First-principles data

Calculations on Na6ZnS4 (P63mc) with r²SCAN yield a mean atomic volume of 21 Å3/atom.

Calculations on KNaSe (P4/nmm) with r2SCAN+rVV10 yield a mean atomic volume of 28 Å3/atom. Experiment gives KNaSe (Pnma) a volume of 28.00 Å³/atom (diffraction).

Calculations on betaI-lithium cobalt silicate with r2SCAN+U yield a mean atomic volume of 10 Å3/atom.

Calculations on Ni₄PdO₅ (I4/m) with r2SCAN+U yield a mean atomic volume of 10 Å3/atom.

Calculations on KGdTe₄ (P4/nbm) with r²SCAN yield a mean atomic volume of 35 Å3/atom. Measurements on it find a volume of 33.85 Å³/atom (diffraction).

With r²SCAN, we obtain for LuMnCo4 (P6/mmm) a mean atomic volume of 14 Å3/atom.

Calculations on Ti3Te (I4/mcm) with r²SCAN yield a mean atomic volume of 18 Å3/atom.

With r²SCAN, we obtain for LiMgF₃ (Pnma) a mean atomic volume of 10 Å3/atom.